DFT results

Task: estimate the hybrid DFT (HSE06) result for W5O12 in P2_1.
Answer: calculated electronic band gap 0.00 eV

Q: What does hybrid DFT (HSE06) give for Tl2Ge2O7 in Fd-3m?
A: The calculated electronic band gap is 1.33 eV.

Q: What does hybrid DFT (HSE06) give for hexagonal ZrO in P-62m?
A: The calculated electronic band gap is 0.00 eV.

Task: estimate the hybrid DFT (HSE06) result for SnIn2ZnP4 in I-42m.
Answer: calculated electronic band gap 1.46 eV

Task: estimate the hybrid DFT (HSE06) result for AlNa2Si3ON5 in P2_1.
Answer: calculated electronic band gap 5.11 eV

Task: estimate the hybrid DFT (HSE06) result for Ga3InO6 in P-1.
Answer: calculated electronic band gap 3.76 eV
In experiments on In0.5Ga1.5O3 (alloy, monoclinic beta-Ga2O3 type (dominant), C2/m), the band gap is 4.55 eV (film).

Task: estimate the DFT (r2SCAN) result for Zr2Si in I4/mcm.
Answer: calculated electronic band gap 0.00 eV
Measurements on it find a band gap of 0 eV (tetragonal, metallic, no gap).

Task: estimate the DFT (r2SCAN) result for Ti5WOsB6 in C2/m.
Answer: calculated electronic band gap 0.00 eV

Task: estimate the G0W0 with spin-orbit coupling result for Nb4BaO11 in P6_322.
Answer: calculated electronic band gap 4.13 eV

Task: estimate the DFT (r2SCAN) result for Nb2PS in P-6m2.
Answer: calculated electronic band gap 0.00 eV

Q: What does DFT-PBEsol give for Ir4Zn2GaAl in P4/mmm?
A: The calculated electronic band gap is 0.00 eV.

Q: What does hybrid DFT (HSE06) give for Mn4Zn5O9 in Cmc2_1?
A: The calculated electronic band gap is 1.89 eV.

Task: estimate the hybrid DFT (HSE06) result for Cd12Ca2Tl7Te9F17 in P-4m2.
Answer: calculated electronic band gap 1.90 eV

Q: What does DFT (r2SCAN) give for Pd11MgP2 in P4/mmm?
A: The calculated electronic band gap is 0.00 eV.

Q: What does hybrid DFT (HSE06) give for V3AlO9 in C2/c?
A: The calculated electronic band gap is 3.90 eV.

Task: estimate the DFT (r2SCAN) result for BeSrSiO4 in P4_122.
Answer: calculated electronic band gap 4.65 eV

Task: estimate the hybrid DFT (HSE06) result for Ga3TlO6 in Pna2_1.
Answer: calculated electronic band gap 2.74 eV

Q: What does HSEsol give for Al2HgMg4Te8 in I-4m2?
A: The calculated electronic band gap is 1.75 eV.

Task: estimate the hybrid DFT (HSE06) result for ZnBeGe2As4 in I-4.
Answer: calculated electronic band gap 1.30 eV

Task: estimate the hybrid DFT (HSE06) result for HfPdO4 in Pnc2.
Answer: calculated electronic band gap 2.07 eV

Task: estimate the hybrid DFT (HSE06) result for KPaN2 in R-3m.
Answer: calculated electronic band gap 3.34 eV

Q: What does hybrid DFT (HSE06) give for Al2CuSiBS7 in P3_1?
A: The calculated electronic band gap is 2.65 eV.

Task: estimate the hybrid DFT (HSE06) result for BeGeN2 in Pna21.
Answer: calculated electronic band gap 5.00 eV
When BeGeN2 (Pmc21) is measured, the band gap is 4.9 eV (powder, diffuse reflectance).

Q: What does DFT (r2SCAN) give for BeSr2Si2O7 in P4_2/mnm?
A: The calculated electronic band gap is 5.62 eV.

Q: What does DFT (r2SCAN) give for Sn2Sc6N in Fm-3m?
A: The calculated electronic band gap is 0.00 eV.

Q: What does r2SCAN+rVV10 give for Ba4As2Br in I-42d?
A: The calculated electronic band gap is 0.00 eV.

Task: estimate the hybrid DFT (HSE06) result for InGaTeO6 in P42nm.
Answer: calculated electronic band gap 2.72 eV

Task: estimate the DFT (r2SCAN) result for W3ReC4 in P-6m2.
Answer: calculated electronic band gap 0.00 eV

Task: estimate the DFT (r2SCAN) result for Ga3Nb6N2 in P6_3/mcm.
Answer: calculated electronic band gap 0.00 eV

Q: What does hybrid DFT (HSE06) give for Sr2Cd2SbAsF2 in Pmma?
A: The calculated electronic band gap is 1.68 eV.

Task: estimate the DFT (r2SCAN) result for Zr5Te4 in I4/m.
Answer: calculated electronic band gap 0.00 eV

Task: estimate the GW (G₀W₀@r2SCAN) result for SiO2 in I-42d.
Answer: calculated electronic band gap 9.80 eV
Experimentally, SiO2 (phase not stated) has a band gap of 9.0 eV (indirect).